Computed values

According to B3PW91, P substituting for N (4-fold site) in NaHCN2 in Pbcm (6.25% P) has a computed widest gap near the Fermi level of 4.658 eV and a computed gap between filled and empty levels of 4.658 eV.
According to r²SCAN, ScBi2S4Br in C2/m has a computed widest gap near the Fermi level of 2.156 eV and a computed gap between filled and empty levels of 2.156 eV.
According to r²SCAN, the (100) surface of ScFeSi in P4/nmm (5.8 Å film) has a surface energy of 2.2 J/m2.
According to GW (G₀W₀@r²SCAN), a neutral O vacancy (next to 4 Mg and 2 V) in Mg3VO4 in P2/c (32-atom cell) has a computed widest gap near the Fermi level of 3.222 eV and a computed gap between filled and empty levels of 3.222 eV.
At the HSE level, delafossite ScCuO2 in R-3m shows a volume of 13 Å³/atom. In experiments on it, the volume is 12.75 Å³/atom (diffraction).
At the DFT-LDA level, a nanosheet of Cu2MoSe4 in I-42m (3 layers) shows a computed smallest direct gap of 1.237 eV.
At the HSE level, Mg3Cd4Se2Te5 in P1 shows a computed widest gap near the Fermi level of 2.025 eV and a computed gap between filled and empty levels of 2.025 eV.
At the PBEsol+DMFT level, an Ag-on-Pd substitution (Ag_Pd) (12-fold site) in MnPd5Ga in P4/mmm (1 in 20) shows a largest lasting moment of a d shell in the paramagnet of 4.090 μB and a largest instantaneous moment of a d shell of 4.174 μB.
According to WC, MgY2CoC in P4/mmm (remark: doubtful: it includes the strain energy of another functional's geometry) has a formation energy of -0.3 eV/atom.
At the HSE level, a Bi-on-Te substitution (Bi_Te) in Sr2OTe in P4/nmm (1 in 8) shows a computed widest gap near the Fermi level of 1.251 eV, a computed gap between filled and empty levels of 0.731 eV and a net spin moment of the cell of 1 μB.
According to PET-OMat-S (machine-learned potential), Ba2CuNi3P8 in P-4m2 has a bulk modulus of 93 GPa.
At the mBEEF level, a (100) slab of W5Ag in Cmmm (9.1 Å film) shows a work function of 4.9 eV.